## monoclinic CaZrTi2O7 [C2, monoclinic]
HSE06 hybrid DFT results
calculated smallest direct gap: 5.556 eV
hole mass (harmonic mean over directions): 2.144 m_e

## LuSc3S4F4 [I4mm], +0.75% biaxial strain in the (110) plane
HISS+SOC results
calculated smallest direct gap: 2.146 eV
energy relative to the unstrained cell: 0.949 meV/atom
mean in-plane stress, positive in tension: 1.408 GPa

## LiO [P42/mnm], at 6 GPa
RS-DDH results
calculated smallest direct gap: 8.036 eV
experimental value: LiO (P63/mmc) at ambient pressure: optical gap 3.0 eV (powder, 295 K, UV/Vis diffuse reflectance)

## In3GaP4 [Amm2]
HSE06 hybrid DFT results
calculated smallest direct gap: 1.423 eV
experimental value: In0.75Ga0.25P (P63mc): band gap 1.6 eV (nanostructure, 10 K, photoluminescence assigned to band-to-band emission)

## trigonal CdZn5S4Se2 [P3m1, trigonal], [11-20]–[1-100] shear strain: +2.25%
DD-RSH-CAM+SOC results
calculated smallest direct gap: 2.155 eV

## monoclinic Ga4TeSeS2 [Cm, monoclinic], biaxially strained by +1% in the (100) plane
HSEsol results
calculated smallest direct gap: 1.419 eV

## orthorhombic Ag2HgGeSe2Te2 [Fmm2, orthorhombic], with the lattice vectors of Ag2HgSnSe2Te2
HISS results
calculated smallest direct gap: 0.486 eV

## tetragonal Be2Zn3S4Se [I-4m2, tetragonal]
HSE06 hybrid DFT results
calculated smallest direct gap: 3.868 eV
hole mass (harmonic mean over directions): 0.439 m_e
shear modulus (Hill average): 43.30 GPa
Young's modulus (Hill average): 110.1 GPa
elastic constant C11: 145.4 GPa
elastic constant C12: 31.48 GPa